First-principles data

| Formula | Symmetry | Case | Theory | Remark | top zone-centre optical mode [1/cm] | experimental value |
|---|---|---|---|---|---|---|
| Si | C2/m | +1.6% biaxial strain in the (001) plane | PET-OMat-S (machine-learned potential) | without LO-TO splitting | 515 | unstrained Si (Fd-3m): highest zone-centre phonon = 521 cm⁻¹ (at room temperature, by Raman spectroscopy) |
| Mg₂ZnO₃ | Immm, No. 71 | +4.5% (001) biaxial strain | PBEsol | without LO-TO splitting | 464 | - |
| RuNiSi | F-43m, No. 216 | - | PBEsol | without LO-TO splitting | 292 | - |
| NaCuO | F-43m, No. 216 | - | SevenNet-0 (machine-learned potential) | without LO-TO splitting | 296 | - |